rev-vdW-DF2 gives alpha-aluminum trifluoride (under 2.5 GPa pressure) a calculated band-gap energy of 8.1 eV. Experiment gives AlF3 (R-3c) at ambient pressure a band gap of 11.0 eV (approximate value).
GGA-PBEsol predicts that trigonal BeH$_{2}$ (beryllium dihydride) (P3$_{1}$21) has a calculated band-gap energy of 5.0 eV.
r²SCAN predicts that tetragonal ordered Cd$_{0.5}$Zn$_{0.5}$S (P-4m2) has an electron effective mass of 0.17 m_e.
GGA-PBEsol gives trigonal Zn$_{2}$MgO$_{3}$ (P3m1) (under uniaxial strain of +1.5% in the [0001] direction) an a of 3.213 Å, a unit cell dimension c of 7.975 Å, a crystal density of 4.729 g/cm3, a ⟨d$_{NN}$⟩ of 1.973 Å, a minimum distance from Mg to its nearest neighbors of 1.964 Å and a maximum first-shell Mg–neighbour separation r$_{max}$ of 1.986 Å.
GGA-PBEsol gives hexagonal AuLaGe (P6$_{3}$mc) (under uniaxial strain of +1.6% in the [0001] direction) (remark: doubtful) a near-Fermi-level density of states (DOS, window half-width ≈ 0.2 eV) of 0.227 states/eV per atom.
GGA-PBE predicts that D022 titanium trialuminide (I4/mmm) (ε$_{biax}$ = -0.75% in the (001) plane) has a lowest zone-centre optic mode frequency (negative when imaginary) of 199.9 cm^-1.
GGA-PBE predicts that zincblende indium monophosphide has a cell volume per atom of 26 Å³/atom. As measured, InP (F-43m) has a volume of 25.03 Å³/atom (diffraction).
PET-OMAD-S (machine-learned potential) gives trigonal ordered In$_{0.5}$Al$_{0.5}$Sb (P3m1) a B$_{0}$ of 46 GPa.
GGA-PBEsol predicts that tetragonal ordered In$_{0.5}$Sc$_{0.5}$N (P-4m2) has a lowest zone-centre optic mode frequency (negative when imaginary) of 160.3 cm^-1, a mean electronic dielectric constant ε$_{∞}$ of 6.888, a mean κ$_{lat}$ (T = 300 K) of 54.40 W/(m·K), a κ$_{L}$ perpendicular to c at 300 K of 63.40 W/(m·K), a phonon thermal conductivity along the c-axis at 300 K of 36.38 W/(m·K) and an isotopically pure lattice thermal conductivity κ$_{pure}$ at 300 K, averaged over x, y and z of 54.69 W/(m·K).
GW (G₀W₀@PBE) predicts that antifluorite Li2Te (Fm-3m) (-1.2% uniaxial strain along [111]) has a calculated band-gap energy of 3.6 eV.
PET-OMat-S (machine-learned potential) gives zincblende boron monophosphide (ε$_{biax}$ = +1.2% in the (001) plane) a cell volume per atom of 12 Å³/atom. Experiment gives unstrained BP (F-43m) a volume of 11.77 Å³/atom (diffraction).
rigid-ion Morse (force field) predicts that MgZnO2 (R-3m) (remark: without LO-TO splitting) has a maximum zone-center phonon frequency (no LO-TO splitting) of 706 cm^-1.
GGA-PBEsol predicts that rutile GeO2 (P42/mnm) has a cell volume per atom of 9 Å³/atom. Measurements on it find a volume of 9.23 Å³/atom (diffraction).
GGA-PBEsol predicts that trigonal Ta$_{2}$TiC$_{3}$ (P-3m1) (at the lattice parameters of ZrTa$_{2}$C$_{3}$) has a calculated band-gap energy of 0.0 eV.
GW (G₀W₀@PBE) gives tetragonal ordered Ge$_{0.25}$Si$_{0.75}$ (P-4m2) a calculated minimum vertical band gap of 1.142 eV.
r²SCAN gives θ-TaN (P-6m2) (at 3 GPa) a (V − V$_{0}$)/V$_{0}$ of -0.816 %.
GGA-PBE gives tetragonal AlCoIrTi (P4mm) a formation energy per atom of -0.7 eV/atom.
GGA-PBEsol gives L12 TaCo3 (Pm-3m) a crystal density of 12.87 g/cm3, a ⟨d$_{NN}$⟩ of 2.537 Å, an a of 3.587 Å and a ⟨d⟩ from the Co site to its 12 NNs of 2.537 Å. Experimentally, TaCo3 (Pm-3m) has a density of 12.25 g/cm³ (α, Cu3Au type, X-ray density, metastable phase, X-ray diffraction) and a = 3.61 Å (α cP4).
vdW-DF-C09 gives tetragonal B$_{2}$NP (I-42d) (ε$_{biax}$ = +1% in the (110) plane) an electron effective mass of 0.34 m_e.
EAM (force field) predicts that fcc gold has a Hill shear modulus of 30.07 GPa, a polycrystalline Young's modulus (Hill) of 84.44 GPa, a C$_{11}$ of 168.8 GPa, a C$_{12}$ of 135.3 GPa, a C$_{44}$ of 44.50 GPa and a Poisson's ratio (Hill) of 0.404. Measurements on it find a shear modulus of 27.6 GPa (fcc, 293 K), a Young's modulus of 74.5 GPa (polycrystal, cast), a C11 of 192.3 GPa (single crystal, 300 K, adiabatic), a C12 of 157 GPa (fcc, single crystal, 298 K), a C44 of 42 GPa (fcc) and a Poisson's ratio of 0.42 (fcc, as drawn).
r²SCAN gives HfSiC2 (P-4m2) (+1.5% biaxial strain in the (001) plane, other dimensions held) a strain-induced change in total energy of 6.938 meV per atom and an avg. in-plane stress (+ = tension) of 5.564 GPa.
PET-OMAD-S (machine-learned potential) predicts that tetragonal ordered ZnTe$_{0.5}$S$_{0.5}$ (P-4m2) has a transverse wave speed c$_{T}$ in a polycrystalline solid of 2.374 km/s and a Debye temperature Θ$_{D}$ from the average sound velocity of 275.8 K.
GGA-PBEsol gives cubic ZnCuN (F-43m) a cell volume per atom of 11 Å³/atom.
PET-MAD-S 1.6 (machine-learned potential) gives LiZnN (F-43m) (at 5 GPa) a lowest zone-centre optic mode frequency (negative when imaginary) of 366.3 cm^-1, a mean κ$_{lat}$ (T = 300 K) of 20.35 W/(m·K) and an isotopically pure lattice thermal conductivity κ$_{pure}$ at 300 K, averaged over x, y and z of 25.48 W/(m·K).